DFT results

| compound | space group | system | measured | functional | remark | result |
|---|---|---|---|---|---|---|
| In₂GaP₃ | P3m1, no. 156 | - | - | GFN1-xTB (tight binding) | - | cell volume per atom 24.9 A^3/atom |
| NaKAuAs | Ama2, no. 40 | - | - | DFT (PBEsol) | - | S-wave velocity of the polycrystalline material 1.181 km/s; θ_D^el 134.1 K |
| YLu₂F₃Br₆ | C2/m, no. 12 | - | - | r2SCAN+D3(BJ)-ATM | - | enthalpy of formation -3.00 eV/atom |
| Sr₂AgGa₃ | Pmm2, no. 25 | - | - | HSE06 hybrid DFT | doubtful: it includes the strain energy of another functional's geometry | enthalpy of formation -0.42 eV/atom |
| La₂InS₄Cl | C2/m, no. 12 | - | - | r2SCAN meta-GGA | - | enthalpy of formation -2.00 eV/atom |
| SrInClBr2 | P21/m | +2.4% biaxial strain in the (001) plane | - | HSE06 hybrid DFT | - | computed lowest direct bandgap 3.799 eV |
| CaCu₃Si | I4mm, no. 107 | on the lattice of CaPt3Si | - | r2SCAN meta-GGA | - | electron-phonon resistivity at 300 K 26.5 micro-ohm cm |
| TiNb₃Co₄Ni₂Al₂ | Cm, no. 8 | - | - | DFT-LDA | - | computed band gap 0.00 eV |
| MgWRu₂ | P4/mmm, no. 123 | - | - | r2SCAN meta-GGA | - | density 11.44 g/cm3; mean nearest-neighbor separation 2.658 Å; lattice constant a 3.087 Å; length of lattice vector c 6.253 Å; average nearest-neighbor distance at the 8-coordinate W site 2.630 Å |
| SrAl₂S₄ | I422, no. 97 | - | - | HSE06+BSE | - | lowest direct exciton binding energy 0.343 eV; refractive index at 589 nm including excitonic effects 2.328 |
| RbKZrF₆ | P312, no. 149 | - | - | PET-MAD-S 1.6 (machine-learned potential) | - | incompressibility 18 GPa |
| Ba₂ZnIn₃ | Cm, no. 8 | on the lattice of Ba2MgIn3 | - | MS-PBEl | - | density of electronic states g(E) within roughly 0.2 eV on either side of the Fermi level 0.495 states/eV per atom |
| Cd₃HgZn₂Te₆ | P3m1, no. 156 | - | - | HSE06 hybrid DFT | - | computed band gap 1.20 eV |
| KLi₂AsBr₆ | R3̄, no. 148 | - | - | PET-OMat-S (machine-learned potential) | - | Hill shear modulus 6.41 GPa; VRH-averaged elastic modulus E 16.35 GPa; second-order elastic constant C11 29.46 GPa; second-order elastic constant C12 9.37 GPa; second-order elastic constant C13 5.24 GPa; second-order elastic constant C33 16.17 GPa |
| CeAu₂Al | Fm3̄m, no. 225 | - | - | WC | doubtful | average Fermi velocity 2.741 10⁵ m/s |
| TeO₂ | Fdd2, no. 43 | - | TeO2 (P41212): volume 14.70 Å³/atom (diffraction) | rMS-RPBEl | - | cell volume per atom 17.7 A^3/atom |
| LaTaN₂Te | P4mm, no. 99 | - | - | vdW-DF-cx | - | computed band gap 0.00 eV |
| SiSSe | Ima2, no. 46 | - | - | PET-OMAD-S+D3(BJ) (machine-learned potential) | doubtful: it relaxed to a cell whose proportions differ from the given one's by over 8% | cell volume per atom 23.6 A^3/atom |
| LaFeF6 | Fm-3m | +1.6% biaxial strain in the (110) plane | - | CAM-B3LYP | - | maximum atom-resolved spin moment 4.292 Bohr magnetons; strain energy per atom 3.705 meV atom⁻¹; average in-plane normal stress (+ tensile, − compressive) 1.866 GPa |
| Li₂HgSiS₃Se | Cm, no. 8 | - | - | HSE06 hybrid DFT | - | cell volume per atom 21.4 A^3/atom |
| VCo₂Zn | P4/mmm, no. 123 | +3% shear strain between [110] and [001] | - | WC | - | density of electronic states g(E) within roughly 0.2 eV on either side of the Fermi level 1.239 states/eV per atom; average Fermi velocity 1.599 10⁵ m/s |
| Ca2LaTaO6 | P21/c | - | - | optB86b-vdW | - | m_h* (harmonic average over directions) 3.252 mₑ |
| Mg2CdZnS4 | Amm2 | - | - | r2SCANh+SOC | - | computed lowest direct bandgap 3.383 eV |
| W₅NbRh₂ | P4̄m2, no. 115 | - | - | HSE12+SOC | - | density of electronic states g(E) within roughly 0.2 eV on either side of the Fermi level 0.666 states/eV per atom |